First-principles data

Compound, Symmetry, Case, Theory, Result, observed
rhombohedral Pb2HgSnSe4, R-3m, -, r2SCAN+rVV10, formation energy -0.47 eV/atom, -
tetragonal Ba4PbTeSe4, I4/m, lattice fixed to that of Sr4PbTeSe4, GGA-PBEsol, static dielectric constant 18.0, -
Ba2MgIn3, Cm, -, r2SCAN+D3(BJ)-ATM, density of states within about 0.2 eV of the Fermi level 0.483 states/eV per atom, -
InGa2N2Sb, Cm, -, MACE-MPA-0 (machine-learned potential), lowest optical phonon at the zone centre (negative if imaginary) 31.23 cm⁻¹, -
tetragonal YRu2Ge2, I4/mmm, -, LDA, density of states within about 0.2 eV of the Fermi level 0.552 states/eV per atom, -
trigonal TaHfMoS6, P3m1, lattice fixed to that of TaTiMoS6, rVV10, mean distance to the nearest neighbour 2.488 Å; mean distance from the Hf site to its 6 nearest neighbours 2.521 Å, -
orthorhombic ZrRhPdPt, Pmmm, -, HSE, transverse speed of sound in a polycrystal 2.801 km/s; elastic Debye temperature 372.6 K, -
orthorhombic LuNbO4, Cmcm, -, r²SCAN, density 5.906 g/cm³; mean distance to the nearest neighbour 1.900 Å; lattice constant a 6.075 Å; lattice constant b 8.922 Å; lattice constant c 6.886 Å; mean distance from the Nb site to its 4 nearest neighbours 1.854 Å, -
orthorhombic Ru7Pt, Fmm2, -, MACE-MPA-0 (machine-learned potential), formation energy 0.02 eV/atom, -
rhombohedral Zn2TiPbO6, R3, -, GGA-PBEsol, bulk modulus 169 GPa, -
triclinic MgHg3Zn2S2Se4, P1, -, PET-OMat-S+D3(BJ) (machine-learned potential), formation energy -0.53 eV/atom, -
tetragonal MgGa2Se4, P-42m, -, GGA-PBEsol, calculated smallest direct gap 1.248 eV, "MgGa2Se4 (defect chalcopyrite-like, tetragonal, I-4): band gap = 2.96 eV (powder, 300 K, UV-Vis-NIR diffuse reflectance)"
hexagonal Al4Pt2GaGe, P-6m2, -, SevenNet-l3i5 (machine-learned potential), lowest optical phonon at the zone centre (negative if imaginary) -96.35 cm⁻¹, -
trigonal ordered Cd0.75Zn0.25S0.125Se0.875, P3m1, "(0001) biaxial strain, ε = +1.5%", HSE, "calculated smallest direct gap 1.625 eV; energy relative to the unstrained cell 3.389 meV/atom; mean in-plane stress, positive in tension 1.317 GPa", -
cubic Ba2SnBiO6, Fm-3m, -, r²SCAN, lattice constant a 8.523 Å; density 7.492 g/cm³; mean distance to the nearest neighbour 2.268 Å, -
trigonal Ti3S5Se, P3m1, -, HSE06+D3(BJ), formation energy -1.39 eV/atom, -